First-principles data

B4 C4 Lu1 Y1 (P4/m, #83) by TPSS -> ΔHf -0.54 eV/atom
Ag1 In1 O1 Se1 (I2₁2₁2₁, #24), Hg_In defect, 12.5% Hg doping by PBE -> mean density of states in a window of roughly ±0.4 eV centred on EF 0.202 states/eV per atom
PbSnSTe (R3m), As substituting for Te, 1 in 7 by PBEsol (remark: doubtful) -> substitution energy E_sub 0.71 eV
diantimony tritelluride (R3̄m, #166), As_Te defect (6-fold site), 8.33% As doping by PBE+D3(BJ) -> theoretical energy of the lowest unoccupied state relative to the highest occupied state 0.000 eV
Al3 Ga1 In2 N6 (Cm, #8), neutral v_Al defect (site 1 of 3), supercell of 36 atoms by PBEsol -> average outward breathing displacement of the defect's nearest neighbours 0.255 Å, greatest distance moved by any host atom 0.272 Å
Mg2SnSiN4 (I-4), B substituting for Si, 1 in 4 by LDA -> total magnetic moment per cell 1 μ_B, highest spin moment of any atom 0.174 μ_B
zirconium(IV) oxide, slab cut parallel to the (100) plane, roughly 8 angstroms thick by HSE06@PBE -> ionization potential (IP) 8.53 eV
B2AsSb (P3m1), (11-20) surface, 7.1 Å film by LAK -> theoretical band gap 1.02 eV
Hf1 N3 Ti1 Zr1 (Imm2, #44) by PET-MAD-S 1.6 (machine-learned potential) -> lowest q = 0 optical phonon frequency ν_opt (minus sign if imaginary) 139.0 1/cm
Sb2NbAsO10 (Amm2) by r2SCAN -> electron effective mass 0.48 m₀
fcc lanthanum metal (Fm3̄m, #225), (001) surface, thickness t = 15.4 Å by PBEsol -> surface energy γ 0.82 J/m2
Zr2TiPdSi4 (Pm) by RPBE (remark: doubtful: it includes the strain energy of another functional's geometry) -> ΔHf -0.60 eV/atom
MnP-type NiSi (Pnma), (100) surface, 7.6 Å film by PBE -> mean density of states in a window of roughly ±0.2 eV centred on EF 0.567 states/eV per atom
Mo2 S1 Se2 Te1 (P3m1, #156) by HSEsol -> theoretical widest gap in the density of states around EF 0.807 eV, theoretical energy of the lowest unoccupied state relative to the highest occupied state 0.807 eV
Nb2 S2 Se1 Te1, 2D form by PBE (remark: doubtful: it includes the strain energy of another functional's geometry) -> E_mix (reference: NbSSe and NbSTe sheets of the same type) -1.264 meV atom⁻¹
WMoS2Se2 (P-6m2), As substituting for S, 1 in 8 by r2SCAN+rVV10 -> theoretical widest gap in the density of states around EF 0.677 eV, theoretical energy of the lowest unoccupied state relative to the highest occupied state 0.000 eV [experiment: WMoS2Se2 (alloy, P63/mmc): optical gap = 1.74 eV (nanostructure, UV-Vis absorbance)]
SrAlSi (P-6m2), (11-20) surface, 6.4 Å film by PBEsol (remark: doubtful) -> mean density of states in a window of roughly ±0.2 eV centred on EF 0.401 states/eV per atom
C3 Sc4 (R3̄m, #166) by LDA -> lattice parameter along the a axis 3.698 Å, c lattice constant 27.00 Å
Nb3 W1 (Pmmm, #47), Ta_Nb defect (site 2 of 3), -0.8% (100) biaxial strain ({110} of the parent cubic lattice), 1 out of 24 replaced by r2SCAN -> substitution energy E_sub 0.03 eV
monoclinic BaBiO3 (C2/m), N substituting for O (3-fold site), 8.33% N by PBEsol -> mean density of states in a window of roughly ±0.4 eV centred on EF 0.136 states/eV per atom
CdAl2S4 (I41/amd), P substituting for S, 1 in 16 by RPBE+D3 (remark: doubtful: it includes the strain energy of another functional's geometry) -> substitution energy E_sub 2.58 eV
FeNiB (Ima2) by PW91 -> magnetic moment per atom 0.65 μB/atom
Li3As (Pm-3m), (111) surface, 9.1 Å film by LDA -> mean density of states in a window of roughly ±0.2 eV centred on EF 0.387 states/eV per atom
ordered Zr₀.₅Ti₀.₅O₂ (Pmn2₁, #31) by PBE -> lattice parameter along the a axis 3.141 Å, b lattice parameter 9.541 Å, c lattice constant 4.756 Å, density 4.732 g/cc, mean nearest-neighbour distance 2.002 Å, mean bond length at the Zr site for 6-fold coordination 2.101 Å [experiment: Zr0.5Ti0.5O2 (orthorhombic, Pbcn): density = 5.15 g/cm³ (theoretical density from unit cell)]
Co1 Fe3 Ni1 Pd1 (Amm2, #38) by PBEsol -> magnetic moment per atom 1.73 μB/atom
As1 Ga3 P2 (P3m1, #156), (112̄0) surface, thickness t = 7.8 Å by r2SCAN -> CBM depth below vacuum 4.09 eV
Cs4 S1 Sn1 Te3 (R3m, #160) by PBEsol -> orientationally averaged effective hole mass (harmonic average) 1.686 m₀, alloy formation enthalpy from the P4̄3m parent compounds Cs₄SnS₄ and Cs₄SnTe₄ 12.38 meV atom⁻¹
Ni1 Ru3 (Cmc2₁, #36) by PBE -> mean density of states in a window of roughly ±0.2 eV centred on EF 1.090 states/eV per atom
sinoite (disilicon dinitride oxide), (010) surface, thickness t = 8.2 Å by LDA -> CBM depth below vacuum 3.80 eV
Cd3 S1 Se1 Te1 (P3m1, #156), (112̄0) surface, thickness t = 6.5 Å by PBEsol -> mean nearest-neighbour distance 2.563 Å, distance between the top and bottom atomic planes of the slab 5.071 Å, minimum nearest-neighbour distance 2.454 Å
Al1 As1 Ga1 N1 (R3m, #160), neutral v_Al defect, supercell of 28 atoms by PBE -> average outward breathing displacement of the defect's nearest neighbours 0.560 Å, greatest distance moved by any host atom 0.566 Å
Mo2 Se7 Te1 W2 (Cm, #8) by HSE06@PBE -> theoretical widest gap in the density of states around EF 1.298 eV, theoretical energy of the lowest unoccupied state relative to the highest occupied state 1.298 eV